First-principles data

crystal & symmetry & system & functional & result & observed \\
\hline
TiNiSi$_2$ & No. 129 & - & r²SCAN & lattice parameter a 3.575 angstrom; c 8.285 angstrom; ρ 5.105 g/cm^3; ⟨d$_{NN}$⟩ 2.440 angstrom; minimum nearest-neighbour distance 2.301 angstrom & - \\
TiAg$_2$Al$_9$ & No. 123 & $\mathrm{Ga_{Al}}$ (site 4 of 4), 11.1% Ga-doped & r²SCAN & lattice parameter a 3.958 angstrom; c 12.46 angstrom; doped-site bond distance d$_{avg}$, averaged over the 12 nearest neighbours 2.881 angstrom; atomic volume change ΔΩ/Ω$_0$ 0.394 % & - \\
ordered WS$_{1.75}$Te$_{0.25}$ & No. 6 & - & r²SCAN+D3(BJ) & lattice parameter a 5.540 angstrom; b 3.210 angstrom; c 12.79 angstrom & - \\
Ca$_2$Pd$_2$Cu & No. 43 & - & r²SCAN & lattice parameter a 9.700 angstrom; b 15.38 angstrom; c 5.538 angstrom; ρ 5.732 g/cm^3; ⟨d$_{NN}$⟩ 2.714 angstrom; minimum nearest-neighbour distance 2.526 angstrom & - \\
Hf$_2$ZrS$_4$Te$_2$ & No. 164 & - & r²SCAN+D3(BJ) & lattice parameter a 3.743 angstrom; c 18.60 angstrom & - \\
FrInO$_2$ & No. 122 & - & r²SCAN & lattice parameter a 6.396 angstrom; c 8.557 angstrom & - \\
VTaO$_4$ & No. 119 & $\mathrm{Ni_{V}}$, 1 out of 5 & r²SCAN & lattice parameter a 3.894 angstrom; c 9.628 angstrom; doped-site bond distance d$_{avg}$, averaged over the 6 nearest neighbours 2.073 angstrom; atomic volume change ΔΩ/Ω$_0$ 0.247 % & - \\
CsGdS2 & P63/mmc & - & GGA-PBEsol & lattice parameter a 4.080 angstrom; c 15.81 angstrom & a = 4.111 Å \\